Calculated properties

| formula | symmetry | system | expt. | functional | remark | result |
|---|---|---|---|---|---|---|
| Cu10KY | P6/mmm, No. 191 | - | - | DFT (PBE) | - | density of electronic states g(E) within roughly 0.4 eV on either side of the Fermi level 0.410 states/eV per atom |
| LaNaO6Pb2 | I-42m, No. 121 | - | - | DFT-LDA | doubtful: it includes the strain energy of another functional's geometry | ΔHf -1.85 eV/atom |
| AlB2Ga2N5 | Imm2, No. 44 | -3.6% biaxial strain in the (001) plane, other dimensions held | - | r2SCAN meta-GGA | - | calculated band gap 3.25 eV |
| SSe3SnZr | P3m1, No. 156 | - | - | PBE+D3(BJ) | - | calculated band gap 0.37 eV |
| anatase-type O2Zr | - | - | O2Zr (P21/c): volume = 11.73 Å³/atom (298 K, diffraction) | DFT-LDA | - | average volume per atom 14.0 Å³/atom |
| KNaNbO6Ta | R3, No. 146 | - | - | DFT (PBEsol) | doubtful | directional harmonic mean hole mass ⟨1/mh*⟩⁻¹ 4.275 m₀ |
| NiCdZn2 | P4/mmm | - | - | DFT (PBE) | - | average volume per atom 15.4 Å³/atom |
| 6R-PbI2 | R-3m | - | - | DFT-LDA | - | lowest zone-center optical phonon frequency (negative if imaginary) 67.02 cm^-1 |